Simulation summary

Pt_Au (9-fold site) in Sr3Mg4Au4 (Immm) (1-in-12 replacement) was studied in DFT-r2SCAN, where its lattice parameter along the a axis equals 4.334 Å, its lattice parameter b equals 8.253 Å, its cell length c equals 15.29 Å, its doped-site bond distance d_avg, averaged over the 9 nearest neighbours equals 2.932 Å and its volume change per atom equals -0.684 %.
Li_V in scheelite ScVO4 (1-in-10 replacement) was studied in DFT-PBEsol, where its net spin magnetisation per cell equals 4 Bohr magnetons and its highest spin magnetic moment among all atomic sites equals 0.617 Bohr magnetons.
Vac_Cu^× in Pt4AuCu (P4/mmm) (supercell size: 24 atoms) was studied in DFT-HSE06, where its average DOS within approximately ±0.4 eV of the Fermi level equals 0.804 states/eV per atom.
Vac_Au^× (site 5 of 5) in Mg3Au12In (P4/mmm) (supercell size: 32 atoms) was studied in DFT-r2SCAN, where its average DOS within approximately ±0.4 eV of the Fermi level equals 0.299 states/eV per atom.
In the lab, Sn3O4 (P21/c) shows a band gap of 2.61 eV (nanostructure, diffuse reflectance). As substituting for O (site 1 of 2) in Sn3O4 (P21/c) (1 in 16) was studied in DFT (LDA), where its calculated largest energy gap near the Fermi level equals 0.967 eV and its calculated energy gap between occupied and unoccupied states equals 0.000 eV.
Within TM, Vac_Ag^× (site 1 of 2) in PdAu12Ag3 (P4/mmm) (32-atom supercell, elemental reference states) (remark: doubtful: it includes the strain energy of another functional's geometry) is found to have an E_f of 1.20 eV.
Lu_Ca (site 1 of 2) in NaCa2AgBr6 (R3) (1-in-6 replacement) was studied in vdW-DF-C09 (remark: doubtful: the moment doesn't fit the electron count, so bands are partly filled on this k-mesh), where its net spin magnetisation per cell equals 0.778 Bohr magnetons and its highest spin magnetic moment among all atomic sites equals 0.364 Bohr magnetons.
The (10-10) surface plane of Y2ZrRh3 (P-3m1) (12.2-Å-thick slab) was studied in PET-OMat-S (machine-learned potential), where its surface formation energy equals 1.18 J m-2.